DFT-PBEsol run on Pd (Fm-3m), -1.5% biaxial strain in the (111) plane finished: volume = 14.3 Å³ per atom [lab value: unstrained Pd (Fm-3m): volume 14.71 Å³/atom (diffraction)]
PET-MAD-S 1.6 (machine-learned potential) run on Al5Ru6Si (Cmmm, No. 65) (remark: without LO-TO splitting) finished: highest zone-center phonon frequency = 375 cm⁻¹
MACE-MPA-0 (machine-learned potential) run on AuVZr2 (P4/mmm, No. 123) finished: bulk modulus = 93 GPa
GFN1-xTB (tight binding) run on GaAl2P2As (I4mm, No. 107) finished: lowest optical phonon at the zone centre (negative if imaginary) = 63.90 cm⁻¹
DFT (r2SCAN) run on KAuH2S2 (Pm) finished: mean electron effective mass = 0.26 electron masses
rVV10 run on C6H8Cl6Cu2N4 (P-1) (remark: not the ground state) finished: net magnetic moment = 0.08 μB per atom
DFT (r2SCAN) run on SiO2 (P6322), -2.4% uniaxial strain along [0001] finished: hole mass (harmonic mean over directions) = 1.631 m_e, energy relative to the unstrained cell = 6.672 meV/atom, uniaxial stress, positive in tension = -5.491 GPa
HSEsol run on InSiTe3, ultrathin sheet, both in-plane lattice constants changed by +1.5% finished: calculated band gap = 1.40 eV
MACE-MPA-0 (machine-learned potential) run on Co2NiIr2Al5 (P-1), C2/m order finished: volume = 12.7 Å³ per atom
DFT (r2SCAN) run on Tl2TaTi3C2 (P3m1, No. 156), at a pressure of 1.5 GPa finished: density of states within about 0.2 eV of the Fermi level = 0.359 states/eV per atom
DFT-PBEsol run on SnAlFe14 (Cmmm, No. 65), +2% (010) biaxial strain finished: net magnetic moment = 1.91 μB per atom
hybrid DFT (HSE06) run on MnZnY2O6 (C2/m, No. 12), opposite spins on successive (001) layers finished: calculated band gap = 3.54 eV
PET-MAD-S 1.6 (machine-learned potential) run on AlNbF3 (Pm-3m, No. 221) finished: formation energy = -1.68 eV per atom
rSCAN run on CuCo (C2, No. 5) finished: density of states within about 0.2 eV of the Fermi level = 0.573 states/eV per atom, spin polarisation near the Fermi level = -52.50 %, largest spin moment on one atom = 1.834 μB
rigid-ion Morse (force field) run on titanium(IV) oxide (Fd-3m, No. 227) finished: shear modulus (Hill average) = 25.00 GPa, Young's modulus (Hill average) = 68.77 GPa, Poisson's ratio (Hill average) = 0.376, longitudinal speed of sound in a polycrystal = 8.127 km/s, transverse speed of sound in a polycrystal = 3.628 km/s, elastic Debye temperature = 426.8 K [lab value: TiO2 (P42/mnm): Poisson's ratio 0.28 (296 K, purity 99.6%, sample density 4.01 g/cm3); TiO2 (phase not stated): shear modulus 110 GPa (typical, dense ceramic), Young's modulus 283 GPa (298 K, isotropic average from single-crystal elastic constants), Debye temperature 760 K (limit as T approaches 0 K); TiO2 (rutile, P42/mnm): longitudinal speed of sound 9.2 km/s (polycrystal), transverse speed of sound 5.076 km/s (single crystal, 298 K, Hill average from single-crystal constants, Brillouin scattering)]
PET-OMat-S (machine-learned potential) run on Nb5Sb (Cmmm, No. 65) finished: lowest optical phonon at the zone centre (negative if imaginary) = 83.72 cm⁻¹
HSE06+D3(BJ) run on InSbS (C2/m, No. 12) finished: calculated band gap = 1.26 eV
DFT-PBEsol run on Hf2Ta3Bi4 (Cm) finished: calculated band gap = 0.00 eV
Stillinger-Weber (force field) run on ordered Hg0.25Zn0.75Se0.75Te0.25 (R3m, No. 160) finished: elastic constant C44 = 19.44 GPa, Poisson's ratio (Hill average) = 0.327, longitudinal speed of sound in a polycrystal = 4.006 km/s, transverse speed of sound in a polycrystal = 2.031 km/s, elastic Debye temperature = 230.7 K
HISS run on SnIn3Ag2Zr2 (Fmmm, No. 69) finished: volume = 20.7 Å³ per atom
hybrid DFT (HSE06) run on Rb2LiAuH6 (I4/mmm) finished: calculated smallest direct gap = 3.877 eV, hole mass (harmonic mean over directions) = 0.862 m_e
BEEF-vdW run on Ca2Sr2Sb2S (I4/mmm, No. 139) finished: formation energy = -1.37 eV per atom
DFT-PBEsol run on NiCo2Fe5 (I4/mmm, No. 139), (001)-plane biaxial strain: +2%, cell clamped out of plane finished: density of states within about 0.2 eV of the Fermi level = 0.874 states/eV per atom, spin polarisation near the Fermi level = -63.34 %, largest spin moment on one atom = 2.695 μB, energy relative to the unstrained cell = 11.73 meV/atom, mean in-plane stress, positive in tension = 8.531 GPa
PET-OMat-S (machine-learned potential) run on CsNpAgS3 (Cmcm), +3.6% biaxial strain in the (001) plane, other dimensions held finished: energy relative to the unstrained cell = 14.13 meV/atom, mean in-plane stress, positive in tension = 2.069 GPa